Relaxed structures from a DFT study of Al on Ti's site in Pb2ZrTiO6 (R3m)

They can include metastable forms and reference structures, such as a clean host or a free molecule. Learned potentials proposed many of the starting structures, and made any amorphous part.

A periodic cell (AlO36Pb12Ti5Zr6, charge +1), relaxed in r2SCAN with forces of up to 0.18 eV/Å left:
60
Lattice="5.7339 -6.621 -4.7477 -2.867 8.2762 -4.7477 5.7339 6.621 4.7477" pbc="T T T"
O 4.287 2.345 -7.531
Al 2.89 1.579 -6.336
O 4.264 0.766 -5.309
O 2.816 3.254 -5.271
O 4.325 5.774 -5.253
O 7.177 5.81 -5.29
O 1.448 5.87 -5.303
O 5.652 -1.702 -5.179
Pb 5.913 3.36 -5.028
Pb 3.053 -1.484 -4.851
O 3.7 3.286 -4.061
Zr 5.748 0.144 -3.867
Zr 2.687 5.135 -3.949
Zr 8.595 4.961 -3.828
O 6.855 4.236 -2.889
O 1.543 9.046 -2.875
O 7.154 -0.906 -2.808
O 4.207 -0.794 -2.842
O 5.678 1.878 -2.841
O 1.317 4.139 -2.796
O 3.009 6.699 -2.774
O 8.587 6.706 -2.802
O 4.241 9.139 -2.806
O 7.315 9.03 -2.708
Pb 5.834 -3.014 -2.56
Pb 2.843 1.549 -2.463
Pb 8.915 1.563 -2.461
Pb 5.927 6.683 -2.47
Pb -0.085 6.816 -2.433
Ti 2.804 -1.65 -1.495
Ti 0.045 3.369 -1.457
Ti 2.927 8.262 -1.49
Ti 8.639 -1.64 -1.446
Ti 5.884 3.236 -1.42
O 4.263 2.521 -0.635
O 5.529 4.962 -0.614
O 1.427 7.488 -0.554
O 2.764 -0.03 -0.497
O 8.568 -0.013 -0.469
O 10.079 2.4 -0.519
O 1.391 2.477 -0.482
O 7.219 7.383 -0.531
O 4.301 7.561 -0.454
O 2.833 9.954 -0.533
O 4.31 12.376 -0.497
O 7.15 2.485 -0.415
Pb 0.1 0.066 -0.039
Pb 5.91 0.112 -0.032
Pb 2.921 4.964 -0.009
Pb 5.696 9.832 -0.01
Zr 5.805 6.564 0.81
Zr 2.885 1.662 0.87
Zr 8.757 1.69 0.971
O 2.879 3.422 1.896
O 7.213 5.68 1.941
O 4.152 5.847 1.9
O 5.693 8.328 1.893
O 8.658 3.426 1.951
O 4.297 10.645 1.962
Pb 5.83 3.247 2.325

A periodic cell (AlO36Pb12Ti5Zr6, charge +1), relaxed in r2SCAN with forces of up to 0.13 eV/Å left:
60
Lattice="5.7339 -6.621 -4.7477 -2.867 8.2762 -4.7477 5.7339 6.621 4.7477" pbc="T T T"
O 4.287 2.437 -7.491
O 1.623 2.5 -7.524
Pb 2.827 4.741 -7.273
Al 2.859 1.64 -6.271
O 4.302 0.844 -5.296
O 7.212 5.832 -5.302
O 1.459 5.855 -5.306
O 5.623 -1.652 -5.214
O 2.951 3.28 -5.246
Pb 5.551 3.02 -5.143
O 4.345 5.819 -5.115
Pb 3.076 -1.637 -4.84
Pb 2.894 8.175 -4.767
Zr 2.592 4.915 -3.97
O 4.716 4.989 -3.925
Zr 5.814 -0.025 -3.821
Zr 8.487 4.927 -3.838
O 4.154 -0.732 -2.867
O 5.505 1.885 -2.884
O 2.812 6.688 -2.802
O 8.63 6.737 -2.806
O 4.303 9.003 -2.809
O 1.59 9.162 -2.842
O 1.421 4.025 -2.655
O 7.064 4.102 -2.684
O 7.135 -0.893 -2.582
Pb 3.013 1.451 -2.577
Pb 8.864 1.604 -2.495
Pb 5.812 6.732 -2.464
Pb -0.276 6.541 -2.448
Pb 2.792 11.401 -2.444
Ti 8.744 -1.579 -1.611
Ti 2.779 -1.693 -1.514
Ti 0.04 3.281 -1.46
Ti 2.835 8.157 -1.517
Ti 5.878 3.219 -1.443
O 4.15 2.643 -0.662
O 5.508 4.978 -0.633
O 2.889 0.016 -0.546
O 8.747 0.012 -0.52
O 9.947 2.55 -0.547
O 4.305 7.521 -0.501
O 7.214 7.458 -0.501
O 2.965 9.951 -0.531
O 4.338 12.439 -0.469
O 7.053 2.402 -0.39
O 1.273 2.459 -0.372
O 1.452 7.494 -0.448
Pb 3.042 4.821 -0.155
Pb 5.453 9.816 -0.125
Pb 2.895 14.815 -0.037
Zr 2.857 1.621 0.833
Zr 5.851 6.608 0.796
Zr 8.651 1.626 0.91
O 2.94 3.421 1.888
O 8.707 3.409 1.934
O 4.168 5.824 1.861
O 5.582 8.344 1.926
O 4.375 10.773 1.899
O 7.204 5.713 1.957

A periodic cell (AlO78Pb26Ti12Zr13, charge +1), relaxed in r2SCAN:
130
Lattice="11.4679 -3.3105 4.7477 8.6009 1.6552 -9.4954 2.867 8.2762 9.4954" pbc="T T T"
O 9.964 2.382 -7.558
Al 8.623 1.556 -6.38
O 7.241 0.699 -5.327
O 10.006 0.779 -5.349
O 12.889 0.878 -5.321
O 15.766 0.869 -5.276
O 8.513 3.234 -5.292
Pb 11.639 3.266 -5.041
O 9.419 3.299 -4.11
Zr 11.447 0.092 -3.87
Zr 17.319 -0.023 -3.841
O 12.952 -0.837 -2.882
O 15.656 -0.767 -2.879
O 5.766 1.758 -2.884
O 17.124 1.757 -2.884
O 11.419 1.876 -2.886
O 12.561 4.252 -2.946
O 18.746 -0.928 -2.754
O 7.062 4.174 -2.848
Pb 14.565 1.477 -2.535
Pb 8.512 1.596 -2.488
Pb 11.529 6.689 -2.467
Ti 14.348 -1.666 -1.498
Ti 11.583 3.252 -1.472
Ti 5.735 3.363 -1.485
Ti 17.128 3.378 -1.537
O 9.946 2.606 -0.7
O 11.287 5.003 -0.679
O 2.831 0 -0.556
O 14.331 0.027 -0.584
O 4.287 2.455 -0.583
O 15.772 2.479 -0.569
O 18.615 2.559 -0.614
O 17.115 4.991 -0.576
O 12.927 7.423 -0.563
O 8.583 -0.017 -0.513
O 7.114 2.506 -0.537
O 12.876 2.564 -0.463
O 10.07 7.573 -0.536
Pb 8.632 4.958 -0.065
Pb 11.489 -0.072 -0.025
Pb 17.183 -0.048 -0.027
Pb 5.719 0.089 -0.026
Pb 14.41 4.979 -0.006
Zr 8.63 1.672 0.841
Zr 19.886 1.859 0.754
Zr 11.469 6.607 0.839
Zr 14.357 1.648 0.88
Zr 2.839 1.678 0.888
O 11.432 -1.539 1.865
O 15.836 0.725 1.871
O 4.367 0.778 1.863
O 10.136 0.824 1.864
O 12.834 0.768 1.896
O 7.075 0.873 1.896
O 2.837 3.424 1.892
O 8.586 3.433 1.854
O 14.422 3.399 1.884
O 7.181 5.706 1.919
O 12.932 5.661 1.875
O 18.685 5.677 1.878
O 9.903 5.8 1.865
O 15.664 5.775 1.874
O 11.487 8.348 1.887
O 20.213 3.363 1.975
Pb 8.689 -1.658 2.321
Pb 14.4 -1.619 2.319
Pb 5.849 3.305 2.275
Pb 11.493 3.34 2.32
Pb 17.123 3.404 2.335
Pb 8.734 8.277 2.311
Pb 14.294 8.384 2.314
Ti 5.799 -0.005 3.241
Ti 11.496 0.037 3.247
Ti 8.588 4.973 3.243
Ti 14.325 5.019 3.263
Ti 20.071 4.973 3.27
O 10.037 4.138 4.143
O 10.03 -0.814 4.19
O 12.875 -0.838 4.201
O 11.448 1.647 4.197
O 5.693 1.677 4.192
O 17.118 1.68 4.205
O 7.163 4.11 4.198
O 12.938 4.077 4.185
O 18.648 4.137 4.205
O 4.32 4.218 4.165
O 15.786 4.197 4.179
O 8.524 6.605 4.193
O 14.299 6.628 4.206
O 20.042 6.652 4.196
Pb 11.522 6.859 4.622
Pb 8.617 1.654 4.684
Pb 14.345 1.738 4.702
Pb 5.794 6.585 4.708
Pb 17.206 6.667 4.725
Zr 5.693 3.306 5.627
Zr 17.213 3.34 5.645
Zr 11.442 3.409 5.609
Zr 8.626 8.281 5.603
O 7.184 2.434 6.645
O 12.878 2.364 6.628
O 9.911 2.451 6.586
O 15.597 2.536 6.607
O 5.752 5.067 6.617
O 17.2 5.115 6.632
O 7.063 7.433 6.616
O 12.787 7.478 6.638
O 11.519 5.065 6.686
O 4.357 7.37 6.655
O 10.08 7.358 6.668
Pb 11.608 0.261 6.928
Pb 14.343 5.039 7.037
Pb 8.595 5.031 7.058
Ti 14.359 1.694 8.004
Ti 5.757 6.644 8.002
Ti 11.468 6.64 7.99
O 12.91 0.814 8.937
O 14.274 3.347 8.921
O 7.207 5.84 8.92
O 12.919 5.827 8.931
O 15.765 5.83 8.939
O 18.662 5.86 8.929
O 10.082 5.72 8.953
Pb 11.503 3.525 9.41
Pb 2.936 8.248 9.45
Zr 8.613 5.007 10.396
Zr 14.364 4.966 10.381
O 12.764 4.182 11.359
O 8.661 6.751 11.391

A periodic cell (AlO36Pb12Ti5Zr6, charge +1), relaxed in r2SCAN with forces of up to 0.11 eV/Å left:
60
Lattice="5.7339 -6.621 -4.7477 -2.867 8.2762 -4.7477 5.7339 6.621 4.7477" pbc="T T T"
O 4.155 2.611 -7.223
Al 2.777 1.382 -6.394
O 3.414 3.107 -5.993
O 5.856 -1.683 -5.316
O 4.206 0.653 -5.311
O 1.455 5.623 -5.32
O 4.354 5.779 -5.268
O 7.23 5.864 -5.286
Pb 5.75 3.308 -4.811
Zr 5.646 0.026 -3.93
Zr 8.573 4.936 -3.87
Zr 2.896 5.142 -3.86
O 1.499 3.914 -3.003
O 7.275 -0.844 -2.861
O 5.801 1.722 -2.866
O 4.333 3.955 -2.915
O -1.257 4.168 -2.855
O 8.756 6.716 -2.903
O 7.198 8.85 -2.863
O 4.258 8.955 -2.85
O 4.262 -0.935 -2.776
O 7.11 4.094 -2.761
O 1.541 9.119 -2.84
O 2.814 6.687 -2.746
Pb 5.531 -3.116 -2.602
Pb 8.427 1.561 -2.497
Pb 2.812 1.893 -2.519
Pb -0.154 6.518 -2.456
Pb 5.651 6.845 -2.463
Ti 8.543 -1.671 -1.542
Ti 2.812 -1.617 -1.454
Ti -0.037 3.248 -1.494
Ti 5.735 3.359 -1.513
Ti 2.802 8.322 -1.481
O 8.686 0.006 -0.598
O 1.466 2.461 -0.555
O 7.193 7.368 -0.566
O 4.293 2.376 -0.538
O 7.104 2.374 -0.529
O 10.088 2.489 -0.483
O 5.697 4.877 -0.483
O 4.28 7.426 -0.535
O 1.437 7.495 -0.494
O 2.876 9.92 -0.49
O 4.357 12.309 -0.543
O 2.825 -0.124 -0.338
Pb 11.205 -0.095 -0.211
Pb 5.667 0.237 -0.105
Pb 2.83 5.078 -0.074
Pb 5.682 10.078 -0.089
Pb 8.526 5.054 -0.036
Zr 2.854 1.699 0.851
Zr 8.598 1.651 0.894
Zr 5.734 6.683 0.852
O 2.93 3.41 1.905
O 8.681 3.355 1.913
O 4.28 5.722 1.904
O 7.248 5.692 1.935
O 5.717 8.351 1.95
Pb 5.648 3.45 2.242

A periodic cell (AlO36Pb12Ti5Zr6, charge +1), relaxed in HSE06 with forces of up to 0.13 eV/Å left:
60
Lattice="5.7339 -6.621 -4.7477 -2.867 8.2762 -4.7477 5.7339 6.621 4.7477" pbc="T T T"
O 4.292 2.346 -7.566
Al 2.886 1.577 -6.332
O 4.276 0.772 -5.321
O 2.84 3.258 -5.254
O 4.313 5.795 -5.278
O 7.153 5.794 -5.297
O 1.422 5.868 -5.313
O 5.667 -1.706 -5.203
Pb 5.913 3.358 -4.991
Pb 3.055 -1.494 -4.81
O 3.69 3.322 -4.072
Zr 5.751 0.143 -3.852
Zr 2.66 5.147 -3.949
Zr 8.599 4.957 -3.827
O 4.208 -0.803 -2.865
O 6.876 4.214 -2.898
O 1.533 9.055 -2.88
O 7.155 -0.907 -2.828
O 5.685 1.865 -2.836
O 1.309 4.129 -2.815
O 2.97 6.706 -2.788
O 8.575 6.697 -2.811
O 4.246 9.12 -2.827
O 7.315 9.034 -2.725
Pb 5.87 -3.001 -2.534
Pb 2.859 1.561 -2.445
Pb 8.922 1.555 -2.43
Pb 5.933 6.684 -2.436
Pb -0.091 6.818 -2.413
Pb 2.973 11.529 -2.405
Ti 2.796 -1.641 -1.487
Ti 2.929 8.26 -1.472
Ti 8.64 -1.636 -1.43
Ti 5.899 3.23 -1.407
Ti 0.049 3.377 -1.445
O 4.27 2.532 -0.646
O 5.568 4.954 -0.62
O 1.426 7.501 -0.553
O 2.778 -0.026 -0.528
O 8.59 -0.017 -0.491
O 10.076 2.416 -0.522
O 1.389 2.483 -0.503
O 7.204 7.381 -0.539
O 4.286 7.538 -0.481
O 2.848 9.948 -0.545
O 4.294 12.401 -0.517
O 7.15 2.486 -0.428
Pb 0.1 0.057 -0.001
Pb 5.904 0.111 0.013
Pb 2.932 4.969 0.025
Pb 5.688 9.833 0.031
Zr 5.802 6.559 0.825
Zr 2.899 1.662 0.867
Zr 8.755 1.693 0.985
O 2.854 3.412 1.881
O 8.628 3.419 1.946
O 7.217 5.686 1.925
O 4.16 5.825 1.888
O 5.68 8.322 1.878
O 4.292 10.646 1.944

A periodic cell (AlO36Pb12Ti5Zr6, charge +1), relaxed in DD-RSH-CAM with forces of up to 0.12 eV/Å left:
60
Lattice="5.7339 -6.621 -4.7477 -2.867 8.2762 -4.7477 5.7339 6.621 4.7477" pbc="T T T"
O 4.289 2.338 -7.58
Al 2.878 1.569 -6.328
O 4.27 0.776 -5.324
O 2.846 3.262 -5.264
O 4.292 5.82 -5.297
O 7.137 5.768 -5.301
O 1.406 5.866 -5.321
O 5.668 -1.698 -5.224
Pb 5.917 3.345 -4.958
Pb 3.063 -1.501 -4.787
O 3.679 3.349 -4.093
Zr 2.63 5.15 -3.955
Zr 5.754 0.148 -3.853
Zr 8.597 4.955 -3.818
O 4.219 -0.81 -2.872
O 6.89 4.193 -2.891
O 1.536 9.074 -2.882
O 7.164 -0.903 -2.847
O 5.675 1.863 -2.837
O 1.291 4.128 -2.829
O 2.933 6.717 -2.807
O 8.571 6.693 -2.812
O 4.254 9.104 -2.831
O 7.318 9.025 -2.733
Pb 5.886 -2.985 -2.524
Pb 8.935 1.55 -2.405
Pb 2.87 1.591 -2.426
Pb 5.946 6.683 -2.406
Pb -0.1 6.832 -2.385
Pb 2.974 11.524 -2.384
Ti 2.792 -1.64 -1.491
Ti 2.927 8.254 -1.477
Ti 8.639 -1.638 -1.428
Ti 5.904 3.225 -1.403
Ti 0.054 3.382 -1.442
O 4.279 2.53 -0.643
O 5.596 4.944 -0.616
O 1.421 7.514 -0.562
O 2.863 9.943 -0.554
O 2.789 -0.018 -0.547
O 8.612 -0.022 -0.508
O 10.078 2.424 -0.523
O 1.399 2.488 -0.523
O 7.193 7.38 -0.549
O 4.28 7.515 -0.502
O 4.279 12.417 -0.526
O 7.156 2.469 -0.44
Pb 0.102 0.055 0.03
Pb 5.914 0.123 0.04
Pb 2.93 4.961 0.049
Pb 5.678 9.82 0.055
Zr 5.802 6.557 0.834
Zr 2.895 1.664 0.872
Zr 8.752 1.7 0.991
O 2.838 3.412 1.878
O 8.618 3.417 1.944
O 7.236 5.703 1.919
O 4.168 5.8 1.886
O 5.669 8.318 1.872
O 4.302 10.649 1.933
